Li2IrO3 (space group C2/c)
functional: r²SCAN
first-order pressure coefficient of the electronic gap: 2.5 meV/GPa
calculated dE_g/d ln V: -0.34 eV
calculated volume deformation potential of the minimum direct band gap: -1.06 eV
incompressibility K: 135 GPa
experimental value: Li2IrO3 (C2/m): bulk modulus 106 GPa (single crystal, synchrotron single-crystal XRD to 3.8 GPa)

FeO3 (space group C2/m, monoclinic)
functional: r2SCAN+U+rVV10
first-order pressure coefficient of the electronic gap: -97.8 meV/GPa
calculated dE_g/d ln V: 1.27 eV
calculated volume deformation potential of the minimum direct band gap: 0.51 eV
log-log slope of magnetic moment versus volume: 0.08
incompressibility K: 13.0 GPa